matlockite-type YOCl by SevenNet-l3i5 (machine-learned potential) -> enthalpy of formation -3.06 eV atom⁻¹; vs lab value: formation enthalpy -1005 kJ/mol (powder, 298 K, solution calorimetry in 4 N HCl)
monoclinic YSO (space group Cm, no. 8) by MACE-MPA-0 (machine-learned potential) -> enthalpy of formation -2.36 eV atom⁻¹
orthorhombic Y$_3$Cu$_3$AlIn$_2$ intermetallic (space group Ama2, no. 40) by MACE-MPA-0 (machine-learned potential) -> enthalpy of formation -0.44 eV atom⁻¹
Cs4CuAuAs2 (space group C2/m) by r2SCAN meta-GGA -> enthalpy of formation -0.53 eV atom⁻¹
tetragonal silver titanium telluride Ag$_4$TiTe$_4$ (space group I$\bar{4}$2m, no. 121) by r2SCAN meta-GGA -> enthalpy of formation -0.33 eV atom⁻¹
tetragonal potassium calcium bromide K$_2$CaBr$_4$ (space group I4/mmm, no. 139) by DFT-LDA (remark: doubtful: it includes the strain energy of another functional's geometry) -> enthalpy of formation -2.07 eV atom⁻¹
chalcopyrite GaAgTe$_2$ by DFT-LDA -> enthalpy of formation -0.14 eV atom⁻¹; vs lab value: formation enthalpy -140.2 kJ/mol
cubic CrIr$_3$ intermetallic (space group Pm$\bar{3}$m, no. 221) by WC -> enthalpy of formation -0.21 eV atom⁻¹
hexagonal nickel tungsten antimonide NiWSb$_2$ (space group P6$_3$/mmc, no. 194) by r2SCAN meta-GGA -> enthalpy of formation 0.23 eV atom⁻¹
tetragonal Zr$_5$Ru$_4$In intermetallic (space group P4/mmm, no. 123) by r²SCAN+SOC -> enthalpy of formation -0.64 eV atom⁻¹
cubic Cr$_7$Ni intermetallic (space group Im$\bar{3}$m, no. 229) by PET-OMat-S (machine-learned potential) -> enthalpy of formation 0.09 eV atom⁻¹
hexagonal ZrAuSn intermetallic (space group P6$_3$/mmc, no. 194) by r2SCAN meta-GGA -> enthalpy of formation -0.47 eV atom⁻¹